Within DFT-PBE, the (100) face of ferroelectric orthorhombic ZrO2 (10.6 Å thick layer) (remark: doubtful: the cells may differ in a second way, such as a distortion that only some of them made, so their differences needn't come from the stated change) is found to have a conduction band minimum below the vacuum level of 3.31 eV. In experiments on ZrO2 (phase not stated), the electron affinity is 2.07 eV.
Within DFT-PBEsol, the (100) face of α-PbO2-type GeO2 (Pbcn) (8.6 Å thick layer) is found to have a conduction band minimum below the vacuum level of 6.65 eV.
Within PBEsol+D3(BJ), an ultrathin sheet of 2H beta-GaSe (1 monolayer) is found to have a conduction band minimum below the vacuum level of 3.58 eV. In the lab, GaSe (phase not stated) shows an electron affinity of 3.35 eV.
A sheet of Ge2SSe (P21/m) (2 layers) was studied in rev-vdW-DF2, where its conduction band minimum below the vacuum level equals 3.74 eV.
The (11-20) face of SrBi2O6 (P-31m) (11.1 Å thick layer) was studied in vdW-DF-cx, where its conduction band minimum below the vacuum level equals 6.09 eV.
The (11-20) surface of delafossite AgAlO2 (R-3m) (8.6 Å film) was studied in HSE06@PBE, where its conduction band minimum below the vacuum level equals 3.38 eV.
Within DFT-PBE, the (001) face of stishovite (SiO2) (4.0 Å thick layer) is found to have a conduction band minimum below the vacuum level of 4.87 eV. In the lab, SiO2 (phase not stated) shows an electron affinity of 0.9 eV.
Within PW91, the (100) face of β-Ga2O3 (18.2 Å thick layer) is found to have a conduction band minimum below the vacuum level of 5.19 eV. In experiments on it, the electron affinity is 4 eV (single crystal, (100) face, photoemission spectroscopy).
Within DFT-PBEsol, the (0001) surface of rhombohedral Bi (R-3m) (3.9 Å film) is found to have a conduction band minimum below the vacuum level of 4.22 eV.
The (11-20) surface of Ga2AlAs3 (P3m1) (6.0 Å film) was studied in r2SCAN+D3(BJ), where its conduction band minimum below the vacuum level equals 4.89 eV.
Within vdW-DF-C09, an ultrathin sheet of MoSeTe (P63mc) (2 monolayers) (remark: doubtful) is found to have a conduction band minimum below the vacuum level of 3.48 eV.
The (11-20) face of Li2TaNbO6 (R-3) (10.4 Å thick layer) was studied in WC (remark: doubtful: the cells may differ in a second way, such as a distortion that only some of them made, so their differences needn't come from the stated change), where its conduction band minimum below the vacuum level equals 3.66 eV.
Within LAK, the (100) face of Li3Cl2I (I4/mmm) (5.8 Å thick layer) (remark: doubtful: the cell's symmetry or starting geometry may have kept it from a lower structure) is found to have a conduction band minimum below the vacuum level of 1.89 eV.
A sheet of Bi2Sb4Se6Te3 (C2/m) (1 layer) was studied in DFT (LDA), where its conduction band minimum below the vacuum level equals 4.81 eV.
Within DFT-HSE06, the (11-20) face of ordered AlAs0.5Sb0.5 (R3m) (6.3 Å thick layer) is found to have a conduction band minimum below the vacuum level of 4.82 eV.
The (100) face of InGaAl2N4 (I-4) (4.6 Å thick layer) was studied in DFT-PBE, where its conduction band minimum below the vacuum level equals 4.09 eV.
The (001) face of cubic ZrOS (11.4 Å thick layer) was studied in DFT (LDA), where its conduction band minimum below the vacuum level equals 3.23 eV.
Within r2SCAN+D4, the (11-20) surface of CuPt-ordered InGaSb2 (R3m) (6.7 Å film) is found to have a conduction band minimum below the vacuum level of 4.55 eV.
Within DFT-PBEsol, the (010) face of M'-type YTaO4 (10.8 Å thick layer) is found to have a conduction band minimum below the vacuum level of 3.54 eV.
The (010) surface of BaPSe3 (P21/c) (8.1 Å film) was studied in PBE+D3, where its conduction band minimum below the vacuum level equals 4.18 eV.
Within DFT (LDA), a sheet of CrBr3 (R-3) (1 layer) is found to have a conduction band minimum below the vacuum level of 4.57 eV.
The (11-20) face of TlVC2 (R3m) (7.0 Å thick layer) was studied in DFT-PBEsol, where its conduction band minimum below the vacuum level equals 3.64 eV.
Within DFT-HSE06, the (11-20) face of 2H-Ge (d_slab = 8.0 Å, hydrogen termination) is found to have a conduction band minimum below the vacuum level of 3.00 eV.
Within HSE06@PBE, the (110) surface of zinc-blende CdTe (F-43m) (13.8 Å film) is found to have a conduction band minimum below the vacuum level of 3.72 eV. Measurements on CdTe (F-43m) find an electron affinity of 4.28 eV (p-type).
A sheet of HSnPO3 (Cc) (2 layers) was studied in DFT (LDA), where its conduction band minimum below the vacuum level equals 2.44 eV.
An ultrathin sheet of Sc2Ge2S5 (P-3m1) (1 monolayer) was studied in HSE03, where its conduction band minimum below the vacuum level equals 4.87 eV.
The (11-20) surface of In2Ga2AlSb5 (R3m) (9.0 Å film) was studied in revTPSS, where its conduction band minimum below the vacuum level equals 3.90 eV.
Within DFT-PBEsol, the (11-20) face of wurtzite AlSb (10.9 Å thick layer) is found to have a conduction band minimum below the vacuum level of 3.94 eV. In experiments on AlSb (zincblende, F-43m), the electron affinity is 3.65 eV.
Within DFT-r2SCAN, the (100) face of Sr2HfZrO6 (I4/m) (8.6 Å thick layer) is found to have a conduction band minimum below the vacuum level of 1.91 eV.
Within PBE+D3(BJ), an ultrathin sheet of MoSSe (P-3m1) (2 monolayers) is found to have a conduction band minimum below the vacuum level of 3.65 eV.
An ultrathin sheet of 2H-WSSe (P63mc) (2 monolayers) was studied in DFT-PBE (remark: doubtful), where its conduction band minimum below the vacuum level equals 4.68 eV.
Within HSE06@PBE, a (110) film of BaTe (about 10 Å thick, with Ca for the outermost Ba) is found to have a conduction band minimum below the vacuum level of 2.67 eV.